First-principles data

Compound & Symmetry & Case & Theory & Result & measured \\
\hline
ordered Sn0.25Si0.75 & P3m1 & on the lattice of GeSi3 & PBEsol & density of states within about 0.4 eV of the Fermi level 0.130 states/eV per atom & - \\
CdCu2SiS2Te2 & C2 & -1% uniaxial strain along [001] & HSE06 & lattice constant a 12.38 Å; lattice constant b 5.844 Å; lattice constant c 5.751 Å; density 5.191 g/cm³; mean distance to the nearest neighbour 2.347 Å; shortest distance from Si to its first shell of neighbours 2.161 Å & - \\
AlCuCa & P-62m & - & PET-MAD-S 1.6 (machine-learned potential) & lowest optical phonon at the zone centre (negative if imaginary) 89.10 cm⁻¹ & - \\
rhombohedral Bi2Se3 & - & -3% uniaxial strain along [0001] & HSE06+D3(BJ) & volume 27 Å³ per atom & unstrained Bi2Se3 (R-3m): volume = 28.38 Å³/atom (diffraction) \\
InNiRhHg & F-43m & - & PBEsol & lowest optical phonon at the zone centre (negative if imaginary) 117.8 cm⁻¹ & - \\
ReNCl4 & I4 & at 4 GPa & LDA & volume 18 Å³ per atom & - \\
SnZr3STe7 & P3m1 & - & r2SCAN+rVV10 & lowest optical phonon at the zone centre (negative if imaginary) 13.91 cm⁻¹ & - \\
Sr2GaSbO6 & I4/m & - & r2SCAN+D3(BJ) & mean electronic relative permittivity 3.961; long-wavelength refractive index (mean over directions) 1.990; birefringence (extraordinary less ordinary index) 0.008 & - \\